| Compound | Symmetry | System | Method | Remark | Calculated bandgap [eV] | measured |
|---|---|---|---|---|---|---|
| Mo$_{3}$TiGe$_{8}$ | Pm, No. 6 | - | PBEsol | - | 0.00 | - |
| TaSbO$_{5}$ | P2/m, No. 10 | ε$_{biax}$ = +0.8% in the (001) plane | PBE | - | 0.43 | - |
| ordered W$_{0.5}$Mo$_{0.5}$Se$_{0.5}$Te$_{1.5}$ | P3m1, No. 156 | ε$_{biax}$ = -0.5% in the (0001) plane | HSE06@PBE | doubtful: the step to a band edge, which was taken from another method's bands, may not hold here | 1.07 | - |
| lithium nitrate | R-3c | - | HSEsol | - | 4.99 | - |
| Mo$_{2}$WTa$_{2}$ | C2/m, No. 12 | - | PBEsol | - | 0.00 | - |
| Ca3Al2N4 | C2/c | -2% uniaxial strain along [001] | HSE06@PBE | - | 3.90 | - |
| ScGe$_{2}$SbS$_{5}$ | P3m1, No. 156 | - | LDA | - | 0.78 | - |
| ordered Ba$_{0.5}$Sr$_{0.5}$ZrO$_{3}$ | P4/mmm, No. 123 | 12 GPa | GW (G0W0@PBE) | - | 4.88 | - |
| ordered Sn$_{0.5}$Si$_{0.5}$O$_{2}$ | C2, No. 5 | - | HSE06 | - | 4.90 | - |
| wurtzite BAs | P63mc | +2.4% biaxial strain in the (0001) plane, other dimensions held | r²SCAN | - | 1.23 | unstrained BAs (F-43m): band gap 1.8 eV (approximate value) |
| Y$_{2}$NBr$_{3}$ | Ibam, No. 72 | 4.5 GPa | PBE0@PBE | - | 4.96 | - |
| BiSbS$_{3}$ | - | atomically thin sheet | PBEsol | - | 1.23 | - |
| Fe4HgPb | P-6m2 | on the lattice of Ru4HgPb | LDA | - | 0.00 | - |
| ReHfS$_{2}$Se$_{2}$ | P3m1, No. 156 | same cell size and shape as MoReS$_{2}$Se$_{2}$ | LDA | - | 0.00 | - |
| ordered Sr$_{0.5}$Ca$_{0.5}$Hg$_{2}$Bi$_{2}$ | P2/m, No. 10 | - | r²SCAN | - | 0.00 | - |
| InSc$_{5}$N$_{6}$ | P2/m, No. 10 | +2% uniaxial strain parallel to [010] | r²SCAN | - | 0.86 | - |
| PbHfSr$_{2}$O$_{6}$ | P4/m, No. 83 | - | LAK | - | 1.74 | - |
| Mg$_{6}$SiSnGe | Imm2, No. 44 | - | SCAN | - | 0.28 | - |
| alpha-Li$_{3}$N | - | (0001)-plane biaxial strain: +2%, cell clamped out of plane | LDA | - | 1.09 | unstrained Li3N (P6/mmm): band gap 2.2 eV (300 K) |
| ZnCdCaO$_{3}$ | P3m1, No. 156 | - | PBEsol | - | 0.58 | - |
| V$_{2}$ZnO$_{6}$ | C2/m, No. 12 | ε$_{biax}$ = +0.8% in the (100) plane | PBE | doubtful: this method may have relaxed the cell to another structure than the given one | 2.38 | V2ZnO6 (C2): optical gap 2.09 eV (from a Tauc plot for an indirect gap, at an unstated temperature, by diffuse reflectance, on a powder) |
| ScKO$_{2}$ | I4$_{1}$/amd, No. 141 | - | r²SCAN0 | - | 5.40 | - |
| Cs3TaO8 | I-42m, no. 121 | - | HSE06@PBE | - | 5.41 | - |
| In$_{3}$P$_{2}$As | I$\bar{4}$m2, No. 119 | - | revPBE | - | 0.53 | - |
| ordered In$_{0.75}$Al$_{0.25}$N | P$\bar{4}$3m, No. 215 | same cell size and shape as Ga$_{3}$AlN$_{4}$ | HSE06 | - | 2.53 | - |
| Rb$_{3}$Ge$_{3}$Br$_{2}$ClI$_{6}$ | Cm, No. 8 | - | HSE06@PBE | - | 0.95 | - |
| tetragonal TiBaO$_{3}$ | - | ε$_{biax}$ = +1% in the (001) plane | GW (G0W0@LDA) | - | 3.30 | TiBaO3 (P4mm): band gap 3.3 eV (n-type) |
| Al$_{2}$RhCo | P4/mmm, No. 123 | same cell size and shape as CoNiAl$_{2}$ | PBE | - | 0.00 | - |
| Al$_{2}$GaP$_{3}$ | C222, No. 21 | - | PBE0@PBE | - | 2.91 | - |
| ZrSrO$_{3}$ | Imma, No. 74 | - | LDA (VWN) | - | 3.47 | - |
| cubic SrHfO3 | Pm-3m | at 3 GPa | BLYP | - | 3.84 | SrHfO3 (cubic perovskite, Pm-3m) at ambient pressure: band gap 6.1 eV |
| Cd3Cu5 | Pmm2 | - | revPBE+D3 | - | 0.00 | - |